* tetragonal PbZrO3 (space group #99): DFT (PBEsol) (remark: doubtful) D_calc 8.029 g/cm3; vs experimental value: PbZrO3 (Pbam): density = 8.3 g/cm³
* tetragonal Pd5ZnSe (space group #123): DFT (PBEsol) D_calc 10.53 g/cm3, average nearest-neighbor distance ⟨dNN⟩ 2.573 angstrom, length of lattice vector a 3.926 angstrom, cell parameter along the c axis 6.920 angstrom, average Zn-site bond length (12 nearest neighbors) 2.743 angstrom; vs experimental value: a = 3.936, c = 6.913 Å (single crystal, 100 K, single-crystal synchrotron X-ray diffraction)
* tetragonal NaZn4As3 (space group #123): DFT (r2SCAN) D_calc 5.102 g/cm3, average nearest-neighbor distance ⟨dNN⟩ 2.627 angstrom, length of lattice vector a 4.084 angstrom, cell parameter along the c axis 9.939 angstrom, average Na-site bond length (20 nearest neighbors) 3.752 angstrom
* hcp Rh (space group #194): DFT (PBE) (remark: doubtful) D_calc 12.13 g/cm3; vs experimental value: Rh (ccp, Fm-3m): density = 12.41 g/cm³ (293 K)
* trigonal AlBiO4 (space group #154): DFT (PBE) D_calc 4.981 g/cm3, average nearest-neighbor distance ⟨dNN⟩ 1.819 angstrom, length of lattice vector a 5.300 angstrom, cell parameter along the c axis 12.33 angstrom, average Bi-site bond length (4 nearest neighbors) 2.017 angstrom
* Pb2SSe (space group P4mm): rVV10 D_calc 7.523 g/cm3, average nearest-neighbor distance ⟨dNN⟩ 2.999 angstrom, length of lattice vector a 4.334 angstrom, cell parameter along the c axis 6.173 angstrom, average Pb-site bond length (3 nearest neighbors) 3.044 angstrom
* rhombohedral ordered Ga0.6Al0.4P (space group #160): DFT (PBE) D_calc 3.324 g/cm3, average nearest-neighbor distance ⟨dNN⟩ 2.383 angstrom, length of lattice vector a 3.895 angstrom, cell parameter along the c axis 47.68 angstrom, average P-site bond length (4 nearest neighbors) 2.385 angstrom
* orthorhombic TiPtSi (space group #62): DFT (PBEsol) D_calc 10.32 g/cm3, average nearest-neighbor distance ⟨dNN⟩ 2.463 angstrom, length of lattice vector a 6.303 angstrom, cell parameter along the b axis 3.778 angstrom, cell parameter along the c axis 7.327 angstrom, average Ti-site bond length (15 nearest neighbors) 2.934 angstrom; vs experimental value: a = 6.335, b = 3.801, c = 7.336 Å (powder XRD, on the paper's own axes)